With DFT-PBEsol, we obtain for Cd4SeS3 (space group Pm-3m) a calculated energy band gap of 0.00 eV.
With WC, we obtain for rhombohedral Ti2CN (space group R-3m) ((0001) biaxial strain, ε = +2%) a calculated energy band gap of 0.00 eV.
With SCAN, we obtain for tetragonal ThPt2Si2 (thorium platinum silicide) (space group P4/nmm) ((001) biaxial strain, ε = -1%) a calculated energy band gap of 0.00 eV.
Calculations on tetragonal SrZnNF (space group P4/nmm) with GW (G0W0@PBE) yield a calculated energy band gap of 2.34 eV.
Calculations on tetragonal In2PAs (space group P-4m2) with GW (G0W0@PBE) yield a calculated energy band gap of 0.74 eV.
Calculations on monoclinic HfZr3O8 (hafnium zirconium oxide) (space group Pm) (same cell size and shape as HfV3O8) with DFT-PBEsol yield a calculated energy band gap of 4.67 eV.
With DFT (LDA), we obtain for tetragonal NaCuO (sodium copper oxide) (space group P4/mmm) a calculated energy band gap of 0.35 eV.
With PBE0, we obtain for trigonal WMoSe2Te2 (space group P3m1) ((0001) biaxial strain, ε = +2.25%) a calculated energy band gap of 1.62 eV.
Calculations on orthorhombic Sr3P4 (strontium phosphide) (space group Fdd2) with DFT-PBEsol yield a calculated energy band gap of 0.80 eV.
With DFT-PBEsol, we obtain for Al2BP3 (space group I-4m2) a calculated energy band gap of 0.73 eV.
With GW (G0W0@PBE), we obtain for cubic strontium zirconate (space group Pm-3m) a calculated energy band gap of 4.93 eV.
Calculations on Sr2ZrTiO6 (space group Pmm2) with PBE+U yield a calculated energy band gap of 2.71 eV.
With SCAN, we obtain for B2 MgAg (space group Pm-3m) (at 8 GPa) a calculated energy band gap of 0.00 eV. Experimentally, MgAg (Pm-3m) at ambient pressure has a band gap of 0 eV (metallic, no gap).
With AM05, we obtain for Y4Pd4InBi (space group P4/m) a calculated energy band gap of 0.00 eV.
Calculations on TiZrO4 (space group Cmmm) with GW (G0W0@PBE) yield a calculated energy band gap of 3.57 eV. Experiment gives TiZrO4 (alloy, Pbcn) a band gap of 3.65 eV (diffuse reflectance at room temperature).
Calculations on orthorhombic Ga4PSb3 (space group Pmm2) with DFT (LDA) (remark: doubtful: the gap is so narrow that the bands may be crossed or inverted) yield a calculated energy band gap of 0.02 eV.